DFT results

r2SCAN+SOC run on KAuC₂ in #123, substitutional Ag on the Au site, 1-in-8 replacement finished: theoretical maximum gap around the Fermi energy = 1.840 eV, theoretical energy gap between occupied and unoccupied states = 1.840 eV
DFT-PBEsol run on LaYP₂ in #123, substitutional Ba on the Y site, 1-in-8 replacement finished: N(E) within ~0.4 eV of EF = 0.360 states/eV per atom
PBEsol+DMFT run on CrNi2Rh in P4/mmm finished: largest lasting magnetic moment of any d shell in the paramagnetic regime = 2.361 μ_B, max. d-shell μ_inst = 3.013 μ_B
sX-LDA run on Sn5Ge5Si6 in P1 finished: theoretical energy gap between occupied and unoccupied states = 0.035 eV
DFT (LDA) run on Y₈C₃NSe₄ in #166 finished: N(E) within ~0.4 eV of EF = 0.169 states/eV per atom
DFT-r2SCAN run on RbSc₅Te₄Se₄ in #8 finished: hole effective mass (harmonic mean over directions) = 0.303 mₑ, mixing energy relative to RbSc₅Te₈ and RbSc₅Se₈ in the C2/m structure = 12.98 meV per atom
r2SCAN+D3(BJ) run on ordered Mg₀.₅Cd₀.₂₅Hg₀.₂₅Te in #82, substitutional Sb on the Te site, 1-in-16 replacement (remark: doubtful: it includes the strain energy of another functional's geometry) finished: substitutional energy = 1.9 eV
r2SCAN+rVV10 run on (112̄0)-oriented Be₆NiZn surface in #166, slab thickness = 9.2 Å finished: E_vac − EF = 5.1 eV
DFT-HSE06 run on (001)-oriented Nb₅Se₄ surface in #87, slab thickness = 5.1 Å finished: theoretical energy gap = 0.0 eV [measured: bulk Nb5Se4 (I4/m): band gap = 0 eV (a metal, no gap)]
HSE12s run on (100)-oriented LaPtPdGa₂ surface in #129, slab thickness = 6.5 Å finished: theoretical energy gap = 0.0 eV
DFT-r2SCAN run on AlGaN2 in P3m1, (11-20) surface, 7.9 Å film finished: surface energy γ = 2.2 J/m2
DFT-PBEsol run on (010)-oriented NiIn₂ surface in #70, slab thickness = 11.7 Å finished: N(E) within ~0.2 eV of EF = 0.461 states/eV per atom
DFT-PBEsol run on Cu2ZnSnO4 in C2/m, neutral Zn-on-Sn antisite, 32-atom cell, from the pure elements finished: energy of formation = 1.9 eV
DFT-PBEsol run on TiAg₈ in #139 finished: N(E) within ~0.4 eV of EF = 0.704 states/eV per atom, spin polarization near the Fermi level = 22.76 %, largest single-site spin moment (m_max) = 0.874 μ_B
r2SCAN-L run on BaSrSnO₄ in #63 (remark: doubtful: it includes the strain energy of another functional's geometry) finished: mixing energy relative to Ba₂SnO₄ and Sr₂SnO₄ in the I4/mmm structure = 12.36 meV per atom
AM05 run on (100)-oriented BaPdSi₃ surface in #107, slab thickness = 6.6 Å finished: E_vac − EF = 3.2 eV
BEEF-vdW run on (001)-oriented Zr₅S₂ surface in #15, slab thickness = 15.9 Å finished: N(E) within ~0.2 eV of EF = 0.837 states/eV per atom
DFT-r2SCAN run on Ta₃Al₂C in #213, substitutional Hf on the Ta site, 1-in-12 replacement finished: lattice parameter along the a axis = 7.085 Å, average distance from the impurity site to the 2 nearest atoms = 2.257 Å, change in cell volume per atom = 0.944 %
DFT-PBEsol run on GaPOS₃ in #1, neutral vacant Ga site, simulation box of 36 atoms finished: total spin magnetic moment of the cell = 1 μ_B, largest single-site spin moment (m_max) = 0.277 μ_B
DFT-PBEsol run on (112̄0)-oriented ordered Mg₀.₂₅Cd₀.₅Zn₀.₂₅Se surface in #156, slab thickness = 4.2 Å finished: theoretical minimum direct energy gap = 2.445 eV
DFT-r2SCAN run on (100)-oriented WTi₃Mo₂C₆ surface in #12, slab thickness = 4.6 Å finished: average nearest-neighbour interatomic distance = 2.084 Å, extent of the slab's atomic coordinates along the surface normal = 3.155 Å, smallest interatomic separation = 2.039 Å
DFT-r2SCAN run on Co₃Pt in #139 finished: lattice parameter along the a axis = 3.674 Å, cell parameter along the c axis = 14.44 Å
DFT-HSE06 run on Mg₂Rh₂Si in #127, neutral antisite Mg on the Si sublattice, simulation box of 40 atoms finished: N(E) within ~0.4 eV of EF = 0.285 states/eV per atom
MACE-MPA-0 (machine-learned potential) run on BaNi₂Ga₂ in #63, neutral vacant Ba site, 30-atom supercell, referenced to the pure elements (remark: doubtful: it relaxed to a cell whose proportions differ from the given one's by over 8%) finished: energy of formation = 2.5 eV
DFT-PBEsol run on LaAl₂Si₂ in #164, neutral vacant Si site, 45-atom supercell, referenced to the pure elements (remark: doubtful) finished: energy of formation = 2.0 eV
DFT-HSE06 run on Ag2SiTe3 in Cmc21, (010) surface, 7.6 Å film finished: theoretical energy gap = 1.9 eV
DFT-HSE06 run on Ga₂AlN₂As in #44 finished: theoretical energy gap = 0.0 eV
DFT-r2SCAN run on (110)-oriented RbScO₂ surface in #122, slab thickness = 4.2 Å finished: E_vac − E_CBM = 1.4 eV
TASK run on (110)-oriented BeCdO₂ surface in #122, slab thickness = 6.5 Å finished: E_vac − E_CBM = 2.7 eV
DFT-PBEsol run on (112̄0)-oriented V₃CrAl₂C₂ surface in #156, slab thickness = 4.3 Å finished: N(E) within ~0.2 eV of EF = 0.546 states/eV per atom
HISS run on YMnCrSi₂ in #119, neutral vacant Cr site, simulation box of 25 atoms finished: N(E) within ~0.4 eV of EF = 0.241 states/eV per atom, spin polarization near the Fermi level = -0.11 %, total spin magnetic moment of the cell = 4.428 μ_B, largest single-site spin moment (m_max) = 4.066 μ_B
r2SCAN+rVV10 run on MnS₂ in #164, sheet, 2-layer slab finished: E_vac − E_CBM = 5.5 eV